DFT results

Q: What does HSE06+D3(BJ) give for hexagonal Cu3BiO4 in #194 (remark: doubtful)?
A: The net moment is 0.2 μB per atom.

Q: What does r2SCAN meta-GGA give for tetragonal Ta2Pt9Ni in #123 (remark: doubtful)?
A: The bulk modulus is 256 GPa.

Q: What does HSE06 hybrid DFT give for triclinic Mg3ZnPb2S4Se2 in #1?
A: The calculated smallest direct gap is 2.744 eV.

Task: estimate the optPBE-vdW result for Ti4AlN3 in P63/mmc.
Answer: volume 11 Å³ per atom
Experiment gives it a volume of 11.33 Å³/atom (diffraction).

Q: What does DFT (PBEsol) give for VSi2 in Pnma?
A: The reflectance at 589 nm is 46.05 %, the refractive index at 589 nm is 4.471, the extinction coefficient at 589 nm is 1.793, the refractive index at 193 nm is 1.669 and the extinction coefficient at 193 nm is 3.805.
In the lab, VSi2 (P6222) shows a refractive index of 3.849.

Task: estimate the DFT (PBEsol) result for orthorhombic RhNiCu2Al4 in #44.
Answer: density of states within about 0.4 eV of the Fermi level 0.315 states/eV per atom, shear modulus (Hill average) 68.45 GPa, Young's modulus (Hill average) 179.7 GPa, highest zone-centre vibration of the computed cell 379.8 cm⁻¹, energy relative to the Amm2 order 5.326 meV/atom and Poisson's ratio (Hill average) 0.313

Q: What does SevenNet-0 (machine-learned potential) give for trigonal Cd3Hg3S2Se4 in #156?
A: The volume is 29 Å³ per atom.

Task: estimate the DFT (PBEsol) result for tetragonal RuFe2ZnC in #123 (+3.6% uniaxial strain along [001], other dimensions held).
Answer: density of states within about 0.2 eV of the Fermi level 0.675 states/eV per atom, spin polarisation near the Fermi level -53.87 %, largest spin moment on one atom 1.913 μB, magnetocrystalline anisotropy (positive for an easy axis) 0.299 meV/atom, magnetocrystalline anisotropy per volume (positive for an easy axis) 4.110 MJ/m³ and orbital moment of the most magnetic element 0.062 μB

Task: estimate the DFT (PBEsol) result for Sr2WTiO6 in C2/m (-0.8% uniaxial strain along [100]).
Answer: calculated band gap 0.0 eV

Task: estimate the mBEEF result for cubic Pt7Ni in #225 (-3% uniaxial strain along [111], other dimensions held) (remark: doubtful: the cells may be in different spin or electronic states, so their differences needn't come from the stated change).
Answer: net moment 0.3 μB per atom

Q: What does DFT (PBEsol) give for tetragonal LaCo2Ge2 in #139?
A: The density is 8.071 g/cm³, the mean distance to the nearest neighbour is 2.493 Å, the lattice constant a is 4.007 Å, the lattice constant c is 10.30 Å and the mean distance from the La site to its 16 nearest neighbours is 3.210 Å.
In experiments on it, a = 4.11, c = 10.26 Å (powder X-ray diffraction).

Task: estimate the r2SCAN meta-GGA result for tetragonal MgSnSe2 in #123.
Answer: energy of formation -0.8 eV per atom

Task: estimate the CAM-B3LYP result for orthorhombic Cs4Ag2AsP in #38.
Answer: calculated band gap 4.1 eV

Q: What does r2SCAN meta-GGA give for arsenopyrite-type RhSb2?
A: The shortest distance from Sb to its first shell of neighbours is 2.602 Å and the longest distance from Sb to its first shell of neighbours is 2.871 Å.

Task: estimate the r2SCAN+D3(BJ) result for α-Bi2SeO5.
Answer: volume 16 Å³ per atom
In experiments on it, the volume is 15.91 Å³/atom (293 K, diffraction).

Q: What does PET-OMat-S (machine-learned potential) give for tetragonal Ta5Ni in #123?
A: The energy of formation is 0.0 eV per atom.

Task: estimate the r2SCAN meta-GGA result for PuAl in P4/mmm.
Answer: density of states within about 0.4 eV of the Fermi level 1.766 states/eV per atom, spin polarisation near the Fermi level 70.29 % and largest spin moment on one atom 5.196 μB

Q: What does r2SCAN meta-GGA give for orthorhombic BaSe2Mo2O11 in #36 (+1.5% biaxial strain in the (010) plane)?
A: The calculated band gap is 2.7 eV.

Task: estimate the HSE06 hybrid DFT result for ScZrN2 in P4/mmm (remark: doubtful: it includes the strain energy of another functional's geometry).
Answer: energy of formation -2.1 eV per atom

Task: estimate the HSE06 hybrid DFT result for trigonal Be3Cd3SeTe5 in #156 (on the lattice of Be3Zn3SeTe5).
Answer: calculated smallest direct gap 1.750 eV and hole mass (harmonic mean over directions) 0.413 m_e

Q: What does r2SCAN meta-GGA give for tetragonal Tl2HCl in #123?
A: The volume is 29 Å³ per atom.

Task: estimate the HSE06 hybrid DFT result for Sn2SeTe in Cm.
Answer: calculated smallest direct gap 1.129 eV

Task: estimate the DFT-LDA result for Na2AuGaF6 in C2/m (remark: doubtful).
Answer: hole mass (harmonic mean over directions) 3.930 m_e

Q: What does SevenNet-0 (machine-learned potential) give for orthorhombic Ba4CoCuSi6 in #42?
A: The shear modulus (Hill average) is 22.59 GPa, the Young's modulus (Hill average) is 59.47 GPa, the Poisson's ratio (Hill average) is 0.317, the longitudinal speed of sound in a polycrystal is 4.258 km/s, the transverse speed of sound in a polycrystal is 2.206 km/s and the elastic Debye temperature is 251.2 K.

Task: estimate the optB88-vdW result for tetragonal KCu4S3 in #123 (-1% biaxial strain in the (001) plane).
Answer: density of states within about 0.2 eV of the Fermi level 0.464 states/eV per atom

Q: What does PET-OMat-S (machine-learned potential) give for rhombohedral TlSiP in #160?
A: The bulk modulus is 55 GPa.

Q: What does rVV10 give for triclinic C2H7N3O2 in #2 (at 1 GPa) (remark: doubtful)?
A: The hole mass (harmonic mean over directions) is 3.328 m_e.

Q: What does r2SCAN meta-GGA give for rhombohedral CdSe in #160?
A: The mean electron mass is 0.09 electron masses.
Experimentally, CdSe (wurtzite, P63mc) has an electron mass of 0.13 m_e (300 K).

Task: estimate the rVV10 result for BiAs7Se12 in Pm.
Answer: energy of formation -0.1 eV per atom

Task: estimate the HSE06 hybrid DFT result for tetragonal NbCu2Co in #123.
Answer: energy of formation 0.4 eV per atom

Task: estimate the DFT-LDA result for Sr2Pd2TeSeO12 in C2.
Answer: mean electron mass 2.33 electron masses

Task: estimate the r2SCAN meta-GGA result for cubic Cs2ThCl6 in #225.
Answer: shear modulus (Hill average) 5.09 GPa, Young's modulus (Hill average) 13.12 GPa, elastic constant C11 15.79 GPa, elastic constant C12 7.65 GPa and elastic constant C44 5.91 GPa